Formula, Space group, Case, measured, Method, Remark, Result
monoclinic PdSeS, #14, uniaxial [001] strain of -1%, -, rev-vdW-DF2, -, "uniaxial stress (+ tensile, − compressive) -0.844 GPa"
orthorhombic NaLaTi2O6, #25, at 2.5 GPa, -, DFT (LDA), -, lattice parameter a 3.802 angstrom; cell parameter along the b axis 7.709 angstrom; lattice constant c 3.802 angstrom; volumetric mass density 5.269 g/cm3; average nearest-neighbor distance ⟨dNN⟩ 2.051 angstrom; shortest O–X distance (X in the first shell) 1.856 angstrom
trigonal YScN2, #156, -, -, DFT-PBEsol, -, lattice parameter a 3.303 angstrom; lattice constant c 16.17 angstrom; volumetric mass density 5.279 g/cm3; average nearest-neighbor distance ⟨dNN⟩ 2.320 angstrom; shortest Sc–X distance (X in the first shell) 2.288 angstrom; longest Sc bond length in the first coordination shell 2.292 angstrom
hexagonal MoZrN2, #187, -, -, DFT-PBE, -, bulk modulus K 280 GPa
BiAlO3, R3m, +0.75% uniaxial strain along [11-20], -, PW91, -, me* 0.32 m_0
rhombohedral B4N3P, #166, -, -, r2SCAN+D3(BJ), -, me* 0.70 m_0
rhombohedral BaFe2TiO6, #146, uniaxial [0001] strain of -1%, -, DFT-r2SCAN, -, average volume per atom 12 Å³/atom
trigonal CoAg, #156, spin polarisation off, -, DFT (LDA), -, average volume per atom 13 Å³/atom
orthorhombic Co2InNi, #65, -, -, DFT-PBE, -, DOS within ~0.2 eV of EF 1.508 states/eV per atom; average Fermi velocity 1.923 10⁵ m/s; spin polarization P close to the Fermi level -74.69 %; largest atomic spin magnetic moment 1.201 μ_B
hexagonal ZrN, #194, -, -, DFT-r2SCAN, doubtful, average Fermi velocity 4.682 10⁵ m/s
Fe2CoPt3Ni2, Pmm2, "+1.5% biaxial strain in the (001) plane, other dimensions held", -, DFT-PBEsol, doubtful, net spin moment 1.3 Bohr magnetons per atom
rhombohedral ordered ZnS0.5Se0.5, #160, -, -, DFT-PBEsol, -, static εr 10
hexagonal MoVS2Se2, #187, (0001) plane strained biaxially by +1.2%, -, PBE+D3(BJ), -, ε⊥ (normal to the (0001) plane) -0.458 %
Hf2TiS6, -, "nanosheet, biaxial in-plane strain ε = +1%", -, DFT (LDA), -, electron affinity χ 5.8 eV
FeCl3, -, sheet, -, DFT-HSE06, not the ground state, net spin moment 1.2 Bohr magnetons per atom
tetragonal CaNiGeH, #129, (100) plane strained biaxially by +1%, -, DFT-r2SCAN, -, DOS within ~0.2 eV of EF 0.332 states/eV per atom
FeB-type HfSi, -, uniaxial [100] strain of -1%, unstrained HfSi (Pnma): volume 16.97 Å³/atom (diffraction), MACE-MPA-0 (machine-learned potential), -, average volume per atom 17 Å³/atom
K2NiF4-type Sr2SnO4, #139, (100) plane strained biaxially by -2%, -, DFT-PBEsol, -, average volume per atom 14 Å³/atom
Heusler FeCo2Ge, -, -, -, DFT-PBE, doubtful, DOS within ~0.2 eV of EF 0.715 states/eV per atom; spin polarization P close to the Fermi level -45.88 %
tetragonal NaAlSi, #129, using the NaAlGe cell parameters, -, PW91, doubtful, DOS within ~0.2 eV of EF 0.129 states/eV per atom
monoclinic Ga5AlSb6, #6, -, -, DFT-PBEsol, -, volumetric mass density 5.333 g/cm3; average nearest-neighbor distance ⟨dNN⟩ 2.648 angstrom; lattice parameter a 7.493 angstrom; cell parameter along the b axis 4.336 angstrom; lattice constant c 10.60 angstrom; cell angle beta (conventional cell) 90.09 °
LiNbSe3, C2/c, -, -, DFT-PBEsol, -, DOS within ~0.4 eV of EF 0.327 states/eV per atom; energy relative to the C2/m ordering 36.02 meV per atom
monoclinic Lu4TiO4Se4, #12, -, -, DFT-PBE, -, lattice parameter a 15.40 angstrom; cell parameter along the b axis 3.637 angstrom; lattice constant c 9.484 angstrom; volumetric mass density 7.975 g/cm3; average nearest-neighbor distance ⟨dNN⟩ 2.298 angstrom; cell angle beta (conventional cell) 117.9 °
rhombohedral InBBi2, #160, using the InBSb2 cell parameters, -, DFT-r2SCAN, -, DOS within ~0.2 eV of EF 0.205 states/eV per atom; average Fermi velocity 5.241 10⁵ m/s